DFT results

trigonal Zr3Ti3NiSb2 in P31m, vanadium-on-titanium substitution, 1-in-9 replacement; PBEsol; density of states within about 0.4 eV of the Fermi level 0.990 states/eV per atom
cubic SrLaCoH6 (110) in F-43m, 10.3 Å thin film; r2SCAN; density of states within about 0.2 eV of the Fermi level 0.187 states/eV per atom; spin polarisation near the Fermi level 86.98 %; largest spin moment on one atom 1.353 μB
thortveitite-type cadmium pyrovanadate; PBEsol; lattice constant a 6.986 Å; lattice constant b 9.056 Å; lattice constant c 5.014 Å; density 4.715 g/cm³; mean distance to the nearest neighbour 1.806 Å; β of the conventional cell 103.0 ° [expt.: a = 7.088, b = 9.091, c = 4.963 Å (on the paper's own axes)]
monoclinic Pt4NiCu5 in C2/m; PBEsol+DMFT; largest lasting moment of a d shell in the paramagnet 0.403 μB; largest instantaneous moment of a d shell 1.040 μB; mass enhancement of the quasiparticles 1.334
tetragonal Ca4GeTeSe4 in I4/m; optB88-vdW (remark: doubtful: it includes the strain energy of another functional's geometry); energy of mixing from Ca4GeSe5 and Ca4GeTe5 in the I4 structure 4.428 meV/atom
cubic CaPtPdIn (110) in F-43m, 4.7 Å thin film; r²SCAN+SOC; surface energy 0.60 J/m²
GdCu2In, (110)-oriented film, thickness ≈ 9 Å; PBEsol; density of states within about 0.2 eV of the Fermi level 0.714 states/eV per atom; spin polarisation near the Fermi level -14.87 %; largest spin moment on one atom 6.990 μB
rhombohedral Ti2InS (11-20) in R3m, 10.0 Å thin film; HSE06; work function 3.50 eV
tiemannite (mercury selenide), cobalt-on-mercury substitution, doped with 6.25% cobalt; WC; calculated gap between filled and empty levels 0.000 eV
ZrTe3 in P21/m, Br substituting for Te (site 3 of 3), 1 in 24; rVV10 (remark: doubtful); density of states within about 0.4 eV of the Fermi level 0.309 states/eV per atom
Sc4CuC2Sb in P-6m2, neutral C vacancy, 32-atom cell, from the pure elements; PBEsol; formation energy 1.61 eV
In5AsSb4 in R-3m; PET-OMAD-S (machine-learned potential); elastic constant C44 33.34 GPa; Poisson's ratio (Hill average) 0.358; longitudinal speed of sound in a polycrystal 3.283 km/s; transverse speed of sound in a polycrystal 1.543 km/s; elastic Debye temperature 173.6 K
cubic Ag6ZnO8 in Fm-3m; GAM; calculated band gap 0.00 eV
KSnFBr2 in P21/m, sheet, 1 layer; HSE06+D3; ionization potential 6.46 eV
MgTi3N in R-3m, Zr substituting for Ti, 1 in 21; HSE06; density of states within about 0.4 eV of the Fermi level 0.490 states/eV per atom
tetragonal AgGa2Se4 in P-42m, lithium-on-silver substitution, 1-in-4 replacement; PBEsol; density of states within about 0.4 eV of the Fermi level 0.402 states/eV per atom